Computed values

r2SCAN meta-GGA run on PaPtGa [Pnma] (remark: the magnetic order is undecided) finished: magnetization M = 0.0 Bohr magnetons per atom
r2SCAN meta-GGA run on Hf4FeP [P4/mcc] finished: magnetization M = 0.1 Bohr magnetons per atom
r2SCANh run on double perovskite Ba2YNbO6 finished: magnetization M = 0.0 Bohr magnetons per atom
r2SCAN meta-GGA run on TlFeCr2O8 [C2/m] finished: volume = 15 Å^3/atom
r2SCANh run on KAgF4 [I4/mcm] finished: theoretical Eg = 3.4 eV
r2SCAN+U run on CoMnFe2O6 [R3] finished: largest atom-resolved magnetic moment = 3.90 μ_B, saturation magnetization = 0.47 T, ferromagnetic stabilization energy relative to the lowest competing magnetic order = -79 meV per magnetic atom
r2SCAN+D4 run on PtS2 [P2_1/c] finished: magnetization M = 0.0 Bohr magnetons per atom
r2SCAN+rVV10 run on KAc2CuSe4 [Cmcm] finished: volume = 31 Å^3/atom
r2SCAN+rVV10 run on CsTl4F5 [P-1] finished: ρ = 7.91 g/cm³, decomposition energy ΔEd (compound minus competing phases) = 33 meV/atom, cohesive energy per atom = 3.50 eV atom⁻¹
r2SCAN meta-GGA run on Y6NiTl2 [Immm] finished: formation enthalpy = -0.3 eV atom⁻¹
r2SCAN meta-GGA run on ThCoAl [Pnma], no spin finished: formation enthalpy = -0.4 eV atom⁻¹
r2SCAN+rVV10 run on K2AsH [Cmcm] finished: formation enthalpy = -0.5 eV atom⁻¹
G0W0 from r2SCAN run on Sr12(O2)13 [P-1] finished: offset of the lowest direct bandgap above the fundamental bandgap in one-shot GW before excitonic corrections = 0.00 eV
r2SCAN+D4 run on BiSb [Pnma] finished: volume = 33 Å^3/atom
a test of r2SCAN+U's magnetic order (no splitting calculated) run on Cr2TiO5 [C2/c] finished: HSE06 mean altermagnetic band splitting = 0.000 eV
r2SCAN+U run on Ni2O2(OH) [Cmc2_1] finished: formation enthalpy = -1.1 eV atom⁻¹
r2SCAN+rVV10 run on Ti2TaO6Br [Cmcm] finished: electron effective mass in the lightest direction = 0.49 m₀, electron density-of-states effective mass = 1.04 m₀, energy separation to the next conduction band at the CBM = 0.16 eV, smallest vertical gap to the next band up among states near the conduction band edge = 0.12 eV, minimum eigenvalue of the hole effective-mass tensor = 0.96 m₀, hole DOS mass = 6.04 m₀
r2SCAN linear response run on Mn2PtTe3I2 [P6_3/mmc], transition: Néel finished: molecular-field Néel point from a linear-response calculation = 299 K, paramagnetic Curie temperature θp from linear-response theory = -314 K, magnon band width W_mag (linear-response method) = 32 meV, magnon velocity from linear response = 9.4 km s⁻¹
r2SCAN meta-GGA run on Cs6Ni2O7 [C2/m] finished: magnetization M = 0.0 Bohr magnetons per atom
HSE06 hybrid DFT run on RbAgTe [Pmma] finished: theoretical Eg = 2.0 eV
r2SCAN+U run on MnSiF6 [P6_3/m] finished: magnetization M = 0.0 Bohr magnetons per atom
r2SCANh run on Hf2AsON [P3m1] finished: volume = 15 Å^3/atom
r2SCAN+rVV10 run on Hf2BiS [P-3m1] finished: formation enthalpy = -0.9 eV atom⁻¹
r2SCANh run on LiZnN [F-43m] finished: theoretical lowest direct bandgap = 1.78 eV, ρ = 5.02 g/cm³, decomposition energy ΔEd (compound minus competing phases) = -102 meV/atom [observed: band gap 1.91 eV (at an unstated temperature), density 4.61 g/cm³ (antifluorite type)]
HSE06 hybrid DFT run on LiLu2AuO4 [R3m] finished: theoretical Eg = 3.6 eV
r2SCAN meta-GGA run on half-Heusler TiCoSb [F-43m] finished: magnetization M = 0.0 Bohr magnetons per atom
r2SCAN meta-GGA run on Co3Ni [Pnma] finished: largest atom-resolved magnetic moment = 1.96 μ_B, saturation magnetization = 1.69 T, modulus of the electron spin polarization P(EF) = 73 %, ferromagnetic stabilization energy relative to the lowest competing magnetic order = 121 meV per magnetic atom
r2SCAN meta-GGA run on Ta5Ni2Ge3 [C2/m] finished: formation enthalpy = -0.3 eV atom⁻¹
the learned potential PET-MAD, at its own relaxed structure and not DFT's run on ThPa2Hf2P5 [R-3m] finished: volume V after geometry optimisation with a machine-learned force field = 20.83 Å^3/atom, formation energy ΔEf with structures relaxed and evaluated by a machine-learned interatomic potential = -1.565 eV atom⁻¹, ML-potential decomposition energy (negative if stable, all structures relaxed with the same potential) = 50 meV/atom
r2SCAN+rVV10 run on Gd2CuSb4 [P-4m2] finished: magnetization M = 0.0 Bohr magnetons per atom
r2SCAN meta-GGA run on NaLiCO3 [P-62m] finished: ρ = 2.26 g/cm³, decomposition energy ΔEd (compound minus competing phases) = 13 meV/atom, cohesive energy per atom = 5.07 eV atom⁻¹
r2SCAN meta-GGA run on RbVF3 [P6_3/mmc] finished: ρ = 3.96 g/cm³, decomposition energy ΔEd (compound minus competing phases) = 75 meV/atom, cohesive energy per atom = 4.63 eV atom⁻¹